WMoSe₄, freestanding sheet, +4.5% in-plane biaxial strain by GFN1-xTB (tight binding) -> E_strain 40.37 meV per atom, avg. in-plane σ2D (tension > 0) 4.162 N/m
Ni₂NBr (space group P-6m2) by PBE -> density of states within about 0.2 eV of the Fermi energy 1.035 states/eV per atom, avg. Fermi velocity vF 2.054 10⁵ m/s, largest local magnetic moment (spin contribution) 0.000 μB
W3Mo5N8 (space group P-6m2), at 20 GPa by PBEsol -> density of states within about 0.4 eV of the Fermi energy 0.357 states/eV per atom
D023 zirconium trialuminide (space group I4/mmm), at 15 GPa by LDA -> atomic volume 15 Å^3/atom [experiment: ZrAl3 (I4/mmm) at ambient pressure: volume = 17.28 Å³/atom (diffraction)]
Zn₂SnGeO₆ (space group R3), +1.5% equibiaxial strain in (0001) by PBEsol -> effective mass of electrons 0.19 m0
TaWO₄ (space group Cmmm) by r2SCAN -> atomic volume 11 Å^3/atom
CoPt₄Ni₃ (space group P4mm) by r2SCAN -> magnetization M 0.7 μ_B/atom
CaSrHf2O6 (space group P4/mmm) by r2SCAN -> formation energy per atom -3.7 eV/atom
rock-salt lithium chloride (space group Fm-3m), (110) plane strained biaxially by +2.4%, remaining dimensions unchanged by PBE+D2 (remark: doubtful) -> hole effective mass mh* harmonically averaged over directions 1.163 m0
arsenic telluride (As₂Te₃) (space group C2/m) by PBE+D3(BJ) (remark: without LO-TO splitting) -> highest optical phonon frequency at Γ 190 1/cm [experiment: highest zone-centre phonon = 200 cm⁻¹ (alpha, monoclinic, powder, 300 K, Raman spectroscopy)]
Mg2AsBr (space group R-3m) by HSE06@PBE -> calculated band gap Eg 1.4 eV
InAgP₂O₆ (space group C2) by MACE-MPA-0+D3(BJ) (machine-learned potential) -> formation energy per atom -1.7 eV/atom
In₃GaS₄, freestanding sheet, +0.5% in-plane biaxial strain by PBE (remark: doubtful) -> electron affinity 4.5 eV
MoWS₂Se₂ (space group P-6m2), +0.75% equibiaxial strain in (0001) by LDA -> hole effective mass mh* harmonically averaged over directions 0.672 m0
ZnCdS₂O₈ (space group Amm2) by SevenNet-l3i5 (machine-learned potential) -> atomic volume 13 Å^3/atom
Pb2NbRuO6 (space group P4/mmm) by r2SCAN -> formation energy per atom -1.7 eV/atom
Pb2HfTiO6 (space group P4/mmm) by PBE -> hole effective mass mh* harmonically averaged over directions 0.437 m0
alpha-Zr (space group P63/mmc) by LDA -> min. optical phonon freq. at Γ (imag. as negative) 56.17 1/cm
Li2Ba2Cd3Sn3 (space group Cm), -2.25% biaxial strain in the (100) plane by PET-OMAD-S (machine-learned potential) -> E_strain 3.884 meV per atom, average in-plane normal stress (+ tensile, − compressive) -1.141 GPa
InGaAlP₃ (space group P3m1) by HSE03 -> calculated direct gap Eg,dir 1.805 eV
SnWO₅ (space group Pmn2₁), +1.5% [100] uniaxial strain by PET-OMat-S (machine-learned potential) (remark: doubtful) -> atomic volume 15 Å^3/atom
Pt₂Ag₂AlAs (space group P4mm), -0.5% equibiaxial strain in (100) by PET-OMat-S (machine-learned potential) -> atomic volume 18 Å^3/atom
AsGaY₂N₄ (space group Pm) by HSE06@PBE -> calculated direct gap Eg,dir 1.304 eV
PdFePtNi (space group Pmmm) by PBE -> atomic volume 14 Å^3/atom